DFT (PBEsol) predicts that S (space group P3$_{1}$21) has a K$_{0}$ of 12 GPa. In experiments on S (orthorhombic, Fddd), the bulk modulus is 7.7 GPa. DFT (PBEsol) predicts that HgCu$_{2}$Br$_{4}$ (space group I$\bar{4}$2m) has a K$_{0}$ of 19 GPa. SevenNet-0 (machine-learned potential) gives LuTaO4 (space group Cmmm) a K$_{0}$ of 177 GPa. PET-OMAD-S (machine-learned potential) predicts that Ga$_{5}$P$_{2}$Bi$_{3}$ (space group Imm2) has a K$_{0}$ of 50 GPa. EAM (force field) predicts that L12 AuAg3 (space group Pm-3m) has a K$_{0}$ of 113 GPa. MACE-MPA-0 (machine-learned potential) predicts that AlGaAg$_{2}$S$_{4}$ (space group I$\bar{4}$) has a K$_{0}$ of 58 GPa. MACE-MPA-0 (machine-learned potential) predicts that Sr3CaPtO6 (space group R-3c) has a K$_{0}$ of 99 GPa. BLYP predicts that β-Si$_{3}$N$_{4}$ (initial space group P63/m) has a K$_{0}$ of 220 GPa. Experimentally, Si3N4 (P63/m) has a bulk modulus of 270 GPa (equation of state). PET-OMat-S+D3(BJ) (machine-learned potential) predicts that Hg$_{5}$SeTe$_{4}$ (space group I$\bar{4}$) has a K$_{0}$ of 40 GPa. r2SCAN+D3(BJ) predicts that CuTe (space group Fm-3m) has a K$_{0}$ of 85 GPa. PET-MAD-S 1.6 (machine-learned potential) gives α′-Ag3In (space group Pm-3m) a K$_{0}$ of 73 GPa. DFT (PBEsol) gives AlB$_{2}$ (space group P6/mmm) (in the unit cell of MgB$_{2}$) a K$_{0}$ of 120 GPa. Experimentally, unstrained AlB2 (P6/mmm) has a bulk modulus of 170 GPa.